PBEsol gives a film with its surfaces parallel to the (100) planes of IrO2 (about 11 Å thick, with S for the outermost O) a work function φ of 5.35 eV.

PBE gives an orthorhombic MoW2(010) slab (Fmmm, no. 69) (4.5 Å film) a mean density of states in a window of roughly ±0.2 eV centred on E_F of 1.045 states/eV per atom.

PET-OMat-S (machine-learned potential) predicts that a substitutional vanadium atom (11-fold site) in hexagonal Ti (P6/mmm, no. 191) (1 in 36) has a substitution energy E_sub of 0.30 eV.

PBEsol gives neutral Ga_Al (site 3 of 3) in monoclinic GaAl3O6 (Cm, no. 8) (30-atom cell) a calculated maximum bandgap in the neighbourhood of the Fermi energy of 3.647 eV and a calculated occupied-unoccupied gap of 3.647 eV. As measured, GaAl3O6 (alloy, R-3c) has a band gap of 7.88 eV (film, XPS energy-loss onset).

PBEsol gives an orthorhombic GaCuO2(100) slab (Pna21, no. 33) (10.7 Å film) an ionization energy of 5.04 eV.

HSE06 predicts that HgZnS2 (P3m1) has a calculated maximum bandgap in the neighbourhood of the Fermi energy of 1.624 eV and a calculated occupied-unoccupied gap of 1.624 eV.

PBE predicts that the (11-20) surface of Ga3Al2P2As3 (R3m) (4.0 Å film) has a nearest-neighbor distance averaged over all atoms of 2.369 Å, a geometric slab thickness excluding atomic radii of 2.623 Å and a shortest interatomic distance d_min of 2.302 Å.

PBE+D3(BJ) gives a sheet of WMoSSe3 (Pmn21) (2 layers) a nearest-neighbor distance averaged over all atoms of 2.469 Å, an out-of-plane distance between the outermost atoms of 9.736 Å and an average layer spacing d_avg of 6.330 Å.

r²SCAN predicts that neutral Ti_i in tetragonal TaTiBa2O6 (P4/mmm, no. 123) (30-atom cell) has a mean density of states in a window of roughly ±0.4 eV centred on E_F of 0.280 states/eV per atom.

LDA predicts that MgZn2S3 (P3m1) (under +1% of biaxial strain in the (0001) plane ({111} on the underlying cubic axes)) has a lattice constant a of 3.838 Å and a c-axis length of 9.346 Å.

PBE+rVV10L predicts that a neutral Ge vacancy (site 4 of 5) in Ge5C (P-1) (24-atom cell) has a mean density of states in a window of roughly ±0.4 eV centred on E_F of 0.259 states/eV per atom.

PBE predicts that neutral V_W in tetragonal WO3 (P4/mmm, no. 123) (under -1% of biaxial strain in the (001) plane, 32-atom cell, W-rich) (remark: doubtful: it includes the strain energy of another functional's geometry) has a formation energy of 16.31 eV.

LDA gives a sheet of WMoTe4 (C2/m) (1 layer) an electron affinity χ of 3.85 eV.

PBE+D3(BJ) predicts that a rhombohedral Al2NP(11-20) slab (R3m, no. 160) (3.5 Å film) (remark: doubtful: it includes the strain energy of another functional's geometry) has a surface energy per unit area of 0.71 J/m2.

MACE-MPA-0 (machine-learned potential) gives a neutral Li-on-Pb antisite (next to 13 Li and 1 Pb) in Li7Pb2 (Cmmm) (36-atom cell, Pb-rich) a formation energy of 1.51 eV.

PET-OMAD-S (machine-learned potential) gives neutral Hf_Zr (site 1 of 2) in orthorhombic Zr3HfCN3 (Pmmm, no. 47) (32-atom cell, from the pure elements) a formation energy of -0.06 eV.